Computed values

When InBP2 (R3m) is calculated with DFT-PBEsol, the volume per atom is 17.9 A^3/atom.
When InPb2 (I4/mmm) is calculated with MACE-MPA-0 (machine-learned potential), the volume per atom is 30.3 A^3/atom.
When TaSi3C2Ge2 (P3m1) is calculated with rVV10, the volume per atom is 15.7 A^3/atom.
When zirconium(IV) chloride (ZrCl4) (P2/c) is calculated with SevenNet-0+D3(BJ) (machine-learned potential), the volume per atom is 26.9 A^3/atom. As measured, ZrCl4 (P2/c) has a volume of 27.82 Å³/atom (diffraction).
When AlGaIn2N4 (Pm) is calculated with DFT-PBEsol, the volume per atom is 13.0 A^3/atom.
We ran DFT-PBEsol on Nb3BaO6 (R3m) (+0.5% [0001] uniaxial strain) and found that its volume per atom is 12.2 A^3/atom. When unstrained Nb3BaO6 (R3m) is measured, the volume is 13.19 Å³/atom (diffraction).
We ran DFT-PBE on Nd3Ni3Bi4 (I-43d) and found that its volume per atom is 24.0 A^3/atom.
We ran DFT-PBEsol on Ge3HfSn2S9 (Cmmm) and found that its volume per atom is 24.8 A^3/atom.